rhombohedral B4C by BLYP -> isotropic modulus of rigidity 185 GPa, isotropic Young's modulus 431 GPa, effective isotropic Poisson ratio 0.166, stiffness matrix element C11 490 GPa, stiffness matrix element C12 90.1 GPa, stiffness matrix element C13 63.4 GPa [expt.: shear modulus = 199 GPa (ceramic), Young's modulus = 450 GPa (rhombohedral, 293 K), Poisson's ratio = 0.187 (ceramic, 298 K, hot-pressed, 97% purity, about 99% dense, unstressed, ultrasonic pulse-echo)]
C11b MoSi2 by r2SCAN+D4 -> isotropic modulus of rigidity 201 GPa, isotropic Young's modulus 465 GPa, effective isotropic Poisson ratio 0.157, stiffness matrix element C11 429 GPa, stiffness matrix element C12 119 GPa, stiffness matrix element C13 96.5 GPa [expt.: shear modulus = 166.5 GPa (tetragonal, sample density 6.041 g/cm3, about 97% dense), Young's modulus = 440 GPa (at room temperature), Poisson's ratio = 0.167 (tetragonal, about 96% dense, 6.041 g/cc), C11 = 410 GPa (C11b, single crystal, 0 K values), C12 = 115 GPa (C11b, single crystal, 0 K values), C13 = 87.5 GPa (C11b, single crystal, 0 K values)]
Rb2CO3 (space group P2_1/c) by revTPSS -> average volume per atom 18.9 Å³ per atom [expt.: volume = 17.98 Å³/atom (diffraction)]
Au (space group Fm-3m) by rVV10 -> cell parameter a 4.202 angstrom [expt.: a = 4.079 Å (fcc, 298 K, X-ray diffraction)]
Cs2Hg6S7 (cesium mercury sulfide) (space group P4_2nm) by optB86b-vdW -> average volume per atom 27.7 Å³ per atom [expt.: volume = 27.62 Å³/atom (215 K, diffraction)]
MoI2 (space group Cmce) by BLYP (remark: it relaxed far from the starting structure) -> E_form -0.39 eV/atom [expt.: formation enthalpy = -105 kJ/mol, or -0.363 eV/atom]
rock-salt SrS (space group Fm-3m) by MS2 -> cell parameter a 6.024 angstrom [expt.: a = 6.008 Å (NaCl type)]
Li2In2SiSe6 (space group Cc) by B3LYP -> cell parameter a 13.018 angstrom, b 7.629 angstrom, lattice parameter c 12.974 angstrom, unit-cell angle β 109.59 deg [expt.: a = 12.621, b = 7.379, c = 12.58 Å (single crystal, 296 K, single-crystal diffraction, on the paper's own axes)]
KGaSnSe4 (potassium gallium tin selenide) (space group I222), structure from r2SCAN with the rVV10 vdW correction by HSE06 -> calculated energy gap 2.61 eV [expt.: KGaSnSe4 (γ, cubic, Pa-3): band gap = 2.1 eV]
GdAgGe (gadolinium silver germanide) (space group P-62m) by PBE+D3 -> average volume per atom 20.5 Å³ per atom [expt.: volume = 20.92 Å³/atom (diffraction)]
Th-Rh compound Th7Rh3 (space group P6_3mc) by vdW-DF2 -> average volume per atom 30.4 Å³ per atom [expt.: volume = 27.40 Å³/atom (diffraction)]
GdB6 (gadolinium boride) (space group Pm-3m) by rev-vdW-DF2 -> spin moment of gadolinium 6.77 μB [expt.: ordered moment = 6.9 μB (for Gd, neutron diffraction)]